DFT results

Task: estimate the PBE result for trigonal Al<sub>3</sub>AsSb<sub>2</sub> (P3m1, #156).
Answer: polycrystalline shear modulus in the Voigt-Reuss-Hill approximation 30.56 GPa, VRH-averaged elastic modulus E 77.02 GPa, stiffness matrix element C11 97.41 GPa, stiffness matrix element C12 35.01 GPa and stiffness matrix element C13 25.39 GPa

Task: estimate the MEAM (force field) result for MnFeNi (Imm2).
Answer: polycrystalline shear modulus in the Voigt-Reuss-Hill approximation 54.95 GPa, VRH-averaged elastic modulus E 148.2 GPa, Voigt-Reuss-Hill Poisson ratio ν<sub>VRH</sub> 0.349, longitudinal acoustic velocity (polycrystalline average) 5.454 km s⁻¹, v<sub>t</sub> (polycrystal) 2.626 km s⁻¹ and Debye temperature from elastic wave velocities 386.4 K
Measurements on MnFeNi (alloy, Fm-3m) find a shear modulus of 76.1 GPa (293 K).

Q: What does MACE-MPA-0 (machine-learned potential) give for monoclinic Te<sub>2</sub>SnO<sub>6</sub> (P2<sub>1</sub>/c, #14)?
A: The polycrystalline shear modulus in the Voigt-Reuss-Hill approximation is 13.38 GPa, the VRH-averaged elastic modulus E is 33.38 GPa, the Voigt-Reuss-Hill Poisson ratio ν<sub>VRH</sub> is 0.247, the longitudinal acoustic velocity (polycrystalline average) is 2.940 km s⁻¹, the v<sub>t</sub> (polycrystal) is 1.704 km s⁻¹ and the Debye temperature from elastic wave velocities is 211.7 K.

Q: What does MACE-MPA-0 (machine-learned potential) give for monoclinic Zr<sub>4</sub>CoNi<sub>3</sub>Si<sub>4</sub> (Pm, #6)?
A: The polycrystalline shear modulus in the Voigt-Reuss-Hill approximation is 83.63 GPa, the VRH-averaged elastic modulus E is 213.3 GPa, the Voigt-Reuss-Hill Poisson ratio ν<sub>VRH</sub> is 0.275, the longitudinal acoustic velocity (polycrystalline average) is 6.419 km s⁻¹, the v<sub>t</sub> (polycrystal) is 3.575 km s⁻¹ and the Debye temperature from elastic wave velocities is 479.9 K.

Q: What does PET-OMat-S (machine-learned potential) give for monoclinic InGa<sub>2</sub>AlSb<sub>4</sub> (Cm, #8)?
A: The polycrystalline shear modulus in the Voigt-Reuss-Hill approximation is 23.92 GPa, the VRH-averaged elastic modulus E is 60.29 GPa, the Voigt-Reuss-Hill Poisson ratio ν<sub>VRH</sub> is 0.260, the calculated Vickers hardness (empirical relation) is 3.611 GPa, the longitudinal acoustic velocity (polycrystalline average) is 3.829 km s⁻¹ and the v<sub>t</sub> (polycrystal) is 2.180 km s⁻¹.

Q: What does PET-OMAD-S (machine-learned potential) give for orthorhombic In<sub>3</sub>AlNSb<sub>3</sub> (Pmm2, #25)?
A: The polycrystalline shear modulus in the Voigt-Reuss-Hill approximation is 20.58 GPa and the VRH-averaged elastic modulus E is 55.07 GPa.

Q: What does EAM (force field) give for rhombohedral CoPt<sub>2</sub>Cu<sub>2</sub> (R3m, #160)?
A: The polycrystalline shear modulus in the Voigt-Reuss-Hill approximation is 49.78 GPa, the VRH-averaged elastic modulus E is 136.5 GPa, the stiffness matrix element C11 is 274.6 GPa, the stiffness matrix element C12 is 153.3 GPa, the stiffness matrix element C13 is 118.9 GPa and the stiffness matrix element C33 is 263.9 GPa.

Task: estimate the PET-OMat-S (machine-learned potential) result for orthorhombic TaTi<sub>2</sub>RuO<sub>8</sub> (Pmmm, #47).
Answer: polycrystalline shear modulus in the Voigt-Reuss-Hill approximation 91.10 GPa, VRH-averaged elastic modulus E 239.5 GPa, Voigt-Reuss-Hill Poisson ratio ν<sub>VRH</sub> 0.315, longitudinal acoustic velocity (polycrystalline average) 7.325 km s⁻¹, v<sub>t</sub> (polycrystal) 3.809 km s⁻¹ and Debye temperature from elastic wave velocities 568.1 K

Task: estimate the PBEsol result for orthorhombic Y<sub>3</sub>Sc<sub>4</sub>InN<sub>8</sub> (Pmmm, #47).
Answer: polycrystalline shear modulus in the Voigt-Reuss-Hill approximation 128.9 GPa and VRH-averaged elastic modulus E 315.0 GPa

Task: estimate the PET-OMat-S (machine-learned potential) result for hexagonal PdNi (P-6m2, #187).
Answer: polycrystalline shear modulus in the Voigt-Reuss-Hill approximation 55.04 GPa, VRH-averaged elastic modulus E 149.7 GPa, stiffness matrix element C11 258.7 GPa, stiffness matrix element C12 142.6 GPa, stiffness matrix element C13 130.2 GPa and stiffness matrix element C33 286.3 GPa

Q: What does PET-OMat-S (machine-learned potential) give for rhombohedral Pb<sub>2</sub>CGe (R3m, #160)?
A: The polycrystalline shear modulus in the Voigt-Reuss-Hill approximation is 16.28 GPa, the VRH-averaged elastic modulus E is 43.74 GPa, the stiffness matrix element C11 is 63.51 GPa, the stiffness matrix element C12 is 31.00 GPa, the stiffness matrix element C13 is 39.16 GPa and the stiffness matrix element C33 is 79.20 GPa.

Q: What does SevenNet-l3i5 (machine-learned potential) give for tetragonal Ba<sub>2</sub>ZrNbO<sub>6</sub> (P4/mmm, #123)?
A: The polycrystalline shear modulus in the Voigt-Reuss-Hill approximation is 74.08 GPa, the VRH-averaged elastic modulus E is 191.4 GPa, the stiffness matrix element C11 is 248.8 GPa, the stiffness matrix element C12 is 124.4 GPa, the stiffness matrix element C13 is 87.26 GPa and the stiffness matrix element C33 is 282.5 GPa.